First-principles data

[HSE06+D3] C4Br4S3 in P-1, +1.5% biaxial strain in the (010) plane, other dimensions held: mean distance to the closest neighbouring atom = 1.706 Å, smallest first-neighbour distance of bromine = 1.849 Å, longest Br–X distance (X = first-shell neighbor) = 2.206 Å
[r²SCAN] URuIn5 in P4/mmm (remark: not the ground state): enthalpy of formation = -0.24 eV/atom
[PBEsol] Cr2FeGaN in P4/mmm: enthalpy of formation = -0.36 eV/atom
[PBEsol] TaVW2C3 in R3m: DOS within ~0.2 eV of E_F = 0.452 states/eV per atom
[PBEsol] Cs2SiF6 in Fm-3m: softest optical mode frequency at q = 0 (negative if unstable) = 63.09 cm-1, average high-frequency dielectric constant = 2.059, n_avg (long-wavelength limit, mean over directions) = 1.435, Δn (n_e − n_o) = 0.000 [expt.: refractive index = 1.39 (at 589.3 nm)]
[PBEsol] MnFe4PdPt2 in Pmmm: enthalpy of formation = -0.03 eV/atom
[HSE06] Ba2IrRhSb2F2 in P-4m2 (remark: doubtful: it includes the strain energy of another functional's geometry): enthalpy of formation = -1.99 eV/atom
[PBEsol] BaYMn4P4 in P4/mmm: enthalpy of formation = -0.94 eV/atom
[r²SCAN] ZnGeAs2 in Aem2: atomic volume = 22.7 A^3/atom [expt.: ZnGeAs2 (I-42d): volume = 22.40 Å³/atom (diffraction)]
[r²SCAN] Mn13Co2 in C2/m (remark: doubtful): enthalpy of formation = 0.03 eV/atom
[rSCAN] MnSnNi6 in P4/mmm: net spin moment = 0.72 μ_B/atom
[r²SCAN] AlInB8P6Sb4 in Pm, [010] axis strained uniaxially by -2%: atomic volume = 16.2 A^3/atom
[vdW-DF-cx] NbSn in I4/mmm: DOS within ~0.2 eV of E_F = 0.749 states/eV per atom, average electron speed at the Fermi level = 3.491 10⁵ m/s
[mBJ] AgInTe2 in Pna21: median optical transition energy E_med = 4.273 eV
[SevenNet-l3i5 (machine-learned potential)] BaRu2Ga5 in Immm (remark: doubtful: it relaxed to a cell whose proportions differ from the given one's by over 8%): G_Hill = 10.10 GPa, Young's modulus (Voigt–Reuss–Hill average) = 26.75 GPa, Poisson's ratio ν_H in the Hill approximation = 0.324, longitudinal wave speed c_L in a polycrystal = 2.466 km s⁻¹, polycrystalline transverse sound velocity = 1.258 km s⁻¹, Debye temperature derived from elastic moduli = 148.9 K
[PBEsol] CaLaScCu6 in P6/mmm (remark: without LO-TO splitting): highest-frequency Γ mode without LO–TO splitting = 256 cm-1
[r²SCAN] NbV2P in Cmcm, -1% isotropic strain within the (001) plane: atomic volume = 13.8 A^3/atom
[BEEF-vdW] CrIr3 in Pm-3m: enthalpy of formation = -0.21 eV/atom
[PBEsol] Ag2CuAl9 in C2/m: theoretical density = 4.543 g cm⁻³, mean distance to the closest neighbouring atom = 2.753 Å, lattice parameter along the a axis = 13.57 Å, lattice constant b = 5.758 Å, lattice constant c = 4.884 Å, conventional unit-cell parameter β = 90.77 degrees
[LDA] Ir2TiGa in Fm-3m: enthalpy of formation = -0.69 eV/atom
[HSE06] SnGe12Si in R3m, at 6 GPa: calculated direct band gap = 0.450 eV
[HSE06] EuAgTeF in P4/nmm (remark: doubtful): orientationally averaged effective hole mass (harmonic average) = 0.930 m_e
[mBJ] Cd5S4Se in I4/m, +2% uniaxial strain along [001]: median optical transition energy E_med = 5.510 eV
[r²SCAN] Co3Al4 in I4/mmm, +0.75% isotropic strain within the (001) plane: calculated band gap = 0.00 eV